Computed values

Crystal & Symmetry & Case & Method & Result & expt. \\
\hline
PbGeSi$_4$ & No. 44 & - & PBEsol & V/N 23 Å^3/atom & - \\
W$_2$ZrS$_6$ & No. 156 & -1.5% biaxial strain in the (0001) plane, other dimensions held & PBE+D3(BJ) & E$_{strain}$ 7.215 meV/atom; mean in-plane stress (negative in compression) -4.167 GPa & - \\
InGaO$_3$ & No. 148 & - & PBE+D3(BJ) & calculated band gap 1.7 eV & InGaO3 (β-Ga2O3 type, C2/m): band gap = 3.3 eV (approximate) \\
LiFePO$_4$ & No. 43 & spins alternating (001) planes & PBE & maximum atom-resolved spin moment 3.302 Bohr magnetons; energy relative to the ferromagnetically initialized state 6.50 meV per Fe atom & LiFePO4 (olivine, orthorhombic, Pnma): ordered moment = 4.09 μB (for Fe, quoted from earlier work) \\